Simulation summary

When a (110)-oriented chalcopyrite copper indium selenide surface (slab thickness = 4.1 Å) is calculated with DFT (LDA), the valence band maximum below the vacuum level is 5.54 eV. In experiments on CuInSe2 (I-42d), the ionisation energy is 5.65 eV (single crystal, (011) face, photoelectron spectroscopy).
We ran PET-OMat-S+D3(BJ) (machine-learned potential) on Sr3AlN3 in P63/m and found that its average volume per atom is 18.9 A^3/atom.
When a Se-on-S substitution in NbLi₃S₄ in P4̄3m (1-in-16 replacement) is calculated with HSE06@PBE, the calculated widest DOS gap near the Fermi level E_F is 3.955 eV and the calculated electronic gap between occupied and empty levels is 3.955 eV.
When orthorhombic CaCl2 in Pnnm is calculated with TPSS, the calculated widest DOS gap near the Fermi level E_F is 5.777 eV and the calculated electronic gap between occupied and empty levels is 5.777 eV. As measured, it has a band gap of 10.5 eV (single crystal, XPS and quantum yield).
When Si substituting for Al (12-fold site) in Pt3Zn3Al2 in Pm (1 in 8) is calculated with DFT-PBEsol, the substitutional energy is 0.83 eV.
We ran PBEsol+D3(BJ) on a neutral Ga vacancy (site 2 of 3) in Ga₃In₃As₅Sb in P3m1 (36-atom simulation cell) (remark: doubtful: the moment doesn't fit the electron count, so bands are partly filled on this k-mesh) and found that its M_tot per cell is 0.666 μ_B and its maximum spin magnetic moment on a single atom is 0.038 μ_B.
When a (112̄0)-oriented wurtzite cadmium(II) telluride surface (slab thickness = 14.0 Å) is calculated with revPBE+D3(BJ) (remark: doubtful: it includes the strain energy of another functional's geometry), the γ_surf is 0.40 J/m^2.
We ran DFT (LDA) on InScO₃ in R3c and found that its VRH shear modulus G is 72.32 GPa, its modulus of elasticity (Hill average) is 192.0 GPa, its highest zone-center phonon frequency of the computed cell is 643.3 cm⁻¹, its E_mix (ref. In₂O₃ and Sc₂O₃, both R3̄c) is 24.75 meV per atom, its Poisson's ratio (Voigt–Reuss–Hill average) is 0.327 and its speed of sound (longitudinal, polycrystalline) is 6.977 km/s.
When a 2D form of BiSnSbTe₄ in R3m (1-layer slab) is calculated with DFT (LDA), the CBM depth below vacuum is 4.57 eV.
We ran LAK on a (100)-oriented silver(I) selenide surface in Cmcm (slab thickness = 4.5 Å) (remark: doubtful: it includes the strain energy of another functional's geometry) and found that its γ_surf is 0.20 J/m^2.
We ran DFT-PBE on neutral interstitial H in niobium(IV) carbide in F4̄3m (supercell of 32 atoms, under carbon-rich conditions) (remark: doubtful: it includes the strain energy of another functional's geometry) and found that its defect formation enthalpy ΔH_f is -0.12 eV.
When the neutral As self-interstitial in MgNaAs in P4/nmm (48 atoms per supercell, pure elements as reference) is calculated with r2SCAN+D3(BJ) (remark: doubtful: it includes the strain energy of another functional's geometry), the defect formation enthalpy ΔH_f is 1.83 eV.